First-principles data

Formula, Space group, Case, Theory, Remark, Result, lab value
AlGaP2, P-4m2, -, DFT (PBEsol), -, mean lattice thermal conductivity at 300 K 44.80 W/(m K); lattice thermal conductivity across the c axis at 300 K 48.25 W/(m K); mean lattice thermal conductivity at 300 K with a single isotope of each element 45.87 W/(m K), -
TiPtSi, "F-43m, cubic", -, PET-OMat-S (machine-learned potential), -, mean lattice thermal conductivity at 300 K 26.85 W/(m K); mean lattice thermal conductivity at 300 K with a single isotope of each element 28.10 W/(m K), -
rock-salt SrS, Fm-3m, -, PET-MAD-S 1.6 (machine-learned potential), -, mean lattice thermal conductivity at 300 K 14.29 W/(m K); mean lattice thermal conductivity at 300 K with a single isotope of each element 14.39 W/(m K), -
zinc-blende MgSe, F-43m, -, DFT (PBEsol), -, mean lattice thermal conductivity at 300 K 18.54 W/(m K); mean lattice thermal conductivity at 300 K with a single isotope of each element 19.83 W/(m K), -
cubic cadmium fluoride, -, uniaxially strained by -2% along [001], PET-MAD-S 1.6 (machine-learned potential), -, mean lattice thermal conductivity at 300 K 5.064 W/(m K); lattice thermal conductivity across the c axis at 300 K 4.983 W/(m K); lattice thermal conductivity along the c axis at 300 K 5.228 W/(m K); mean lattice thermal conductivity at 300 K with a single isotope of each element 5.083 W/(m K), "unstrained CdF2 (Fm-3m): thermal conductivity 4.3 W/(m K) (300 K), thermal conductivity 4.4 W/(m K) (300 K, steady-state longitudinal heat flow)"
MgAl2O4 spinel, Fd-3m, -, PET-MAD-S 1.6 (machine-learned potential), -, mean lattice thermal conductivity at 300 K 33.24 W/(m K); mean lattice thermal conductivity at 300 K with a single isotope of each element 33.72 W/(m K), "thermal conductivity 15.1 W/(m K) (spinel, ceramic)"
spinel zinc indate, -, -, PET-OMAD-S (machine-learned potential), -, mean lattice thermal conductivity at 300 K 16.40 W/(m K); mean lattice thermal conductivity at 300 K with a single isotope of each element 16.61 W/(m K), -
B2AsSb, "R3m, rhombohedral", under 2 GPa, PET-OMat-S (machine-learned potential), -, mean lattice thermal conductivity at 300 K 268.3 W/(m K); lattice thermal conductivity across the c axis at 300 K 310.0 W/(m K); lattice thermal conductivity along the c axis at 300 K 185.0 W/(m K); mean lattice thermal conductivity at 300 K with a single isotope of each element 330.5 W/(m K), -
GaAlN2, P3m1, -, PET-OMAD-S (machine-learned potential), -, mean lattice thermal conductivity at 300 K 165.5 W/(m K); lattice thermal conductivity across the c axis at 300 K 189.8 W/(m K); lattice thermal conductivity along the c axis at 300 K 116.9 W/(m K); mean lattice thermal conductivity at 300 K with a single isotope of each element 177.8 W/(m K), -
B3 zinc oxide, -, -, DFT (PBEsol), -, mean lattice thermal conductivity at 300 K 51.27 W/(m K); mean lattice thermal conductivity at 300 K with a single isotope of each element 57.60 W/(m K), "ZnO (P63mc): thermal conductivity 60 W/(m K) (ceramic, 298 K, 0.5% porosity)"
otavite (cadmium carbonate), -, under 3 GPa, PET-OMAD-S (machine-learned potential), -, mean lattice thermal conductivity at 300 K 3.969 W/(m K); lattice thermal conductivity across the c axis at 300 K 3.906 W/(m K); lattice thermal conductivity along the c axis at 300 K 4.095 W/(m K); mean lattice thermal conductivity at 300 K with a single isotope of each element 3.999 W/(m K), -
cubic boron phosphide, -, -, DFT (PBEsol), -, mean lattice thermal conductivity at 300 K 504.6 W/(m K); mean lattice thermal conductivity at 300 K with a single isotope of each element 564.6 W/(m K), thermal conductivity 4.6 W/(cm K) (zincblende)
ZnSe (zinc selenide), -, under 1 GPa, PET-OMat-S (machine-learned potential), -, mean lattice thermal conductivity at 300 K 17.48 W/(m K); mean lattice thermal conductivity at 300 K with a single isotope of each element 18.38 W/(m K), "ZnSe (F-43m) at ambient pressure: thermal conductivity 18 W/(m K) (300 K, CVD material)"
K2S (potassium sulphide), "Fm-3m, cubic", under 6 GPa, PET-MAD-S 1.6 (machine-learned potential), -, mean lattice thermal conductivity at 300 K 8.426 W/(m K); mean lattice thermal conductivity at 300 K with a single isotope of each element 8.500 W/(m K), -
delafossite copper indium oxide, -, under 3 GPa, PET-OMAD-S (machine-learned potential), -, mean lattice thermal conductivity at 300 K 13.60 W/(m K); lattice thermal conductivity across the c axis at 300 K 12.03 W/(m K); lattice thermal conductivity along the c axis at 300 K 16.75 W/(m K); mean lattice thermal conductivity at 300 K with a single isotope of each element 13.75 W/(m K), -
8H-SiC, P63mc, started as P63mc (form 2), DFT (PBEsol), "doubtful: the k-mesh, or the interpolation on it, may be too coarse", mean lattice thermal conductivity at 300 K 343.4 W/(m K); lattice thermal conductivity along the c axis at 300 K 253.3 W/(m K); mean lattice thermal conductivity at 300 K with a single isotope of each element 389.0 W/(m K), "SiC (6H, P63mc): thermal conductivity 4.9 W/(cm K) (298 K), thermal conductivity 273 W/(m K) (single crystal, along c, 300 K, semi-insulating)"
rutile tin dioxide, -, -, PET-MAD-S 1.6 (machine-learned potential), -, mean lattice thermal conductivity at 300 K 42.86 W/(m K); lattice thermal conductivity across the c axis at 300 K 36.07 W/(m K); lattice thermal conductivity along the c axis at 300 K 56.44 W/(m K); mean lattice thermal conductivity at 300 K with a single isotope of each element 45.46 W/(m K), "thermal conductivity 0.295 W/(cm K) (ceramic, 338.2 K, 98 wt% SnO2, bulk density 6.5 g/cm3), thermal conductivity 55 W/(m K) (rutile, in the basal plane), thermal conductivity 98 W/(m K) (along c, 300 K)"
BeZnS2, R3m, -, PET-MAD-S 1.6 (machine-learned potential), -, mean lattice thermal conductivity at 300 K 28.80 W/(m K); lattice thermal conductivity across the c axis at 300 K 30.70 W/(m K); lattice thermal conductivity along the c axis at 300 K 24.98 W/(m K); mean lattice thermal conductivity at 300 K with a single isotope of each element 31.09 W/(m K), -
Ca2PI, "R-3m, rhombohedral", -, PET-OMat-S (machine-learned potential), -, mean lattice thermal conductivity at 300 K 2.333 W/(m K); lattice thermal conductivity across the c axis at 300 K 2.746 W/(m K); lattice thermal conductivity along the c axis at 300 K 1.505 W/(m K); mean lattice thermal conductivity at 300 K with a single isotope of each element 2.343 W/(m K), -
ordered In0.5Al0.5Sb, "P-4m2, tetragonal", (001) plane strained biaxially by -2.25%, PET-OMAD-S (machine-learned potential), -, mean lattice thermal conductivity at 300 K 11.05 W/(m K); lattice thermal conductivity across the c axis at 300 K 11.41 W/(m K); lattice thermal conductivity along the c axis at 300 K 10.34 W/(m K); mean lattice thermal conductivity at 300 K with a single isotope of each element 11.12 W/(m K), -
tetragonal silicon disulfide, -, -, PET-OMAD-S (machine-learned potential), -, mean lattice thermal conductivity at 300 K 8.688 W/(m K); lattice thermal conductivity across the c axis at 300 K 7.827 W/(m K); lattice thermal conductivity along the c axis at 300 K 10.41 W/(m K); mean lattice thermal conductivity at 300 K with a single isotope of each element 8.804 W/(m K), -
CaZn2P2, "P-3m1, trigonal", uniaxially strained by -2% along [0001], PET-OMat-S (machine-learned potential), -, mean lattice thermal conductivity at 300 K 5.699 W/(m K); lattice thermal conductivity across the c axis at 300 K 6.087 W/(m K); lattice thermal conductivity along the c axis at 300 K 4.924 W/(m K); mean lattice thermal conductivity at 300 K with a single isotope of each element 5.874 W/(m K), "unstrained CaZn2P2 (P-3m1): thermal conductivity 3.3 W/(m K) (295 K, experimental lattice thermal conductivity)"
ordered BeTe0.5S0.5, "P-4m2, tetragonal", -, PET-OMAD-S (machine-learned potential), -, mean lattice thermal conductivity at 300 K 54.25 W/(m K); lattice thermal conductivity across the c axis at 300 K 62.19 W/(m K); lattice thermal conductivity along the c axis at 300 K 38.39 W/(m K); mean lattice thermal conductivity at 300 K with a single isotope of each element 66.87 W/(m K), -
rosiaite-type lead metaantimonate, -, (0001) plane strained biaxially by -1%, PET-MAD-S 1.6 (machine-learned potential), -, mean lattice thermal conductivity at 300 K 5.272 W/(m K); lattice thermal conductivity across the c axis at 300 K 6.689 W/(m K); lattice thermal conductivity along the c axis at 300 K 2.436 W/(m K); mean lattice thermal conductivity at 300 K with a single isotope of each element 5.300 W/(m K), -
magnesite (magnesium carbonate), -, (10-10) plane strained biaxially by +1.6%, PET-MAD-S 1.6 (machine-learned potential), -, mean lattice thermal conductivity at 300 K 13.23 W/(m K); lattice thermal conductivity across the c axis at 300 K 13.35 W/(m K); lattice thermal conductivity along the c axis at 300 K 12.99 W/(m K); mean lattice thermal conductivity at 300 K with a single isotope of each element 13.53 W/(m K), "unstrained MgCO3 (magnesite, R-3c): thermal conductivity 5.84 W/(m K) (293 K), thermal conductivity 5.83 W/(m K) (polycrystal, 298 K)"
zinc-blende aluminum phosphide, -, uniaxially strained by +1% along [111], PET-OMAD-S (machine-learned potential), -, mean lattice thermal conductivity at 300 K 85.01 W/(m K); lattice thermal conductivity across the c axis at 300 K 86.20 W/(m K); lattice thermal conductivity along the c axis at 300 K 82.63 W/(m K); mean lattice thermal conductivity at 300 K with a single isotope of each element 85.01 W/(m K), "unstrained AlP (F-43m): thermal conductivity 0.9 W/(cm K) (300 K); unstrained AlP (zincblende, F-43m): thermal conductivity 0.9 W/(cm K)"
zinc-blende BeS, F-43m, +0.8% uniaxial strain along [111], PET-MAD-S 1.6 (machine-learned potential), -, mean lattice thermal conductivity at 300 K 151.4 W/(m K); lattice thermal conductivity across the c axis at 300 K 152.4 W/(m K); lattice thermal conductivity along the c axis at 300 K 149.5 W/(m K); mean lattice thermal conductivity at 300 K with a single isotope of each element 163.6 W/(m K), -
2H-zinc sulphide, -, (0001) plane strained biaxially by +1%, PET-OMat-S (machine-learned potential), -, mean lattice thermal conductivity at 300 K 27.82 W/(m K); lattice thermal conductivity across the c axis at 300 K 27.32 W/(m K); lattice thermal conductivity along the c axis at 300 K 28.81 W/(m K); mean lattice thermal conductivity at 300 K with a single isotope of each element 29.82 W/(m K), "unstrained ZnS (cubic, F-43m): thermal conductivity 26.6 W/(m K) (single crystal, 298 K); unstrained ZnS (phase not stated): thermal conductivity 27 W/(m K) (grade ZnS(m)); unstrained ZnS (wurtzite, P63mc): thermal conductivity 27 W/(m K) (in the basal plane)"
Al2AsP, P-4m2, 2 + 2 superlattice, DFT (PBEsol), -, mean lattice thermal conductivity at 300 K 38.52 W/(m K); lattice thermal conductivity across the c axis at 300 K 44.03 W/(m K); lattice thermal conductivity along the c axis at 300 K 27.50 W/(m K); mean lattice thermal conductivity at 300 K with a single isotope of each element 38.52 W/(m K), -
Al2PSb, P-4m2, -, PET-OMAD-S+D3(BJ) (machine-learned potential), -, mean lattice thermal conductivity at 300 K 30.90 W/(m K); lattice thermal conductivity across the c axis at 300 K 32.98 W/(m K); lattice thermal conductivity along the c axis at 300 K 26.73 W/(m K); mean lattice thermal conductivity at 300 K with a single isotope of each element 31.54 W/(m K), -
CaCN2 (calcium cyanamide), "R-3m, rhombohedral", -, PET-OMat-S (machine-learned potential), -, mean lattice thermal conductivity at 300 K 12.79 W/(m K); lattice thermal conductivity across the c axis at 300 K 12.57 W/(m K); lattice thermal conductivity along the c axis at 300 K 13.24 W/(m K); mean lattice thermal conductivity at 300 K with a single isotope of each element 12.97 W/(m K), -
CaCd2P2, "P-3m1, trigonal", (0001) plane strained biaxially by -1.2%, PET-OMAD-S (machine-learned potential), -, mean lattice thermal conductivity at 300 K 3.182 W/(m K); lattice thermal conductivity across the c axis at 300 K 3.438 W/(m K); lattice thermal conductivity along the c axis at 300 K 2.668 W/(m K); mean lattice thermal conductivity at 300 K with a single isotope of each element 3.222 W/(m K), -